HfSeTe, sheet
functional: RPBE
valence band maximum below the vacuum level: 4.72 eV

AgYO2 (P63/mmc)
functional: PBE
lowest zone-centre optic mode frequency (negative when imaginary): 30.83 cm-1
relative permittivity ε_r (electronic contribution, averaged over directions): 4.915
polarization-averaged long-wavelength refractive index: 2.217
Δn (n_e − n_o): -0.050

Sn2Si4C5Ge (P3m1)
functional: PBE
remark: doubtful: it includes the strain energy of another functional's geometry
enthalpy of formation: 0.18 eV/atom

Fe3Co4 (R-3m), +2.4% uniaxial strain along [11-20]
functional: revPBE
density of states within about 0.2 eV of the Fermi energy: 1.651 states/eV per atom

MoSnS2Se2 (P-6m2)
functional: rev-vdW-DF2
length of lattice vector a: 3.460 angstrom
c lattice constant: 12.35 angstrom
ρ: 5.661 g/cm³
mean nearest-neighbour (NN) spacing: 2.580 angstrom
smallest first-neighbour distance of tin: 2.585 angstrom
longest Sn bond length in the first coordination shell: 2.585 angstrom

MoTiN2 (P-6m2)
functional: PET-OMat-S (machine-learned potential)
elastic tensor component C44: 143.7 GPa
Poisson's ratio (Voigt–Reuss–Hill average): 0.269
polycrystalline P-wave velocity: 8.316 km s⁻¹
transverse sound velocity v_t of the polycrystalline aggregate: 4.673 km s⁻¹
Θ_D (elastic): 723.8 K

AlBN2 (R3m), ε_biax = -1% in the (0001) plane
functional: PBEsol
computed minimum direct band gap: 3.761 eV

ordered Hf0.5Zr0.5O2 (P-4m2), +0.8% uniaxial strain parallel to [110]
functional: PBEsol
computed minimum direct band gap: 4.259 eV

ordered Ca0.5Sr0.5SnSe3 (P4/mmm)
functional: r2SCAN
ρ: 4.782 g/cm³
mean nearest-neighbour (NN) spacing: 2.834 angstrom
length of lattice vector a: 5.238 angstrom
c lattice constant: 10.62 angstrom
minimum distance from Sn to any other atom: 2.624 angstrom

2H delafossite copper gallium oxide
functional: rev-vdW-DF2
atomic volume: 11.4 Å³ per atom
measured: CuGaO2 (R-3m): volume 11.32 Å³/atom (diffraction)

AlMo2C MAX phase
functional: LDA
remark: doubtful: it includes the strain energy of another functional's geometry
enthalpy of formation: -0.18 eV/atom

ZrCd2 (I4/mmm), +3% biaxial strain in the (001) plane
functional: PBEsol
strain perpendicular to the (001) plane: -3.530 %

Sn4CuAu3 (C2/m)
functional: PBEsol+D3(BJ)
density of states within about 0.2 eV of the Fermi energy: 0.336 states/eV per atom

SnCuAg2 (I-4m2)
functional: PBE
computed bandgap: 0.00 eV

Fe2SbPSe6, sheet, +1.5% biaxial strain in its plane
functional: revPBE
remark: doubtful
WF: 4.26 eV

ordered Cs0.5Rb1.5HBr (I4/mmm)
functional: PBE
CBM effective mass: 0.55 m₀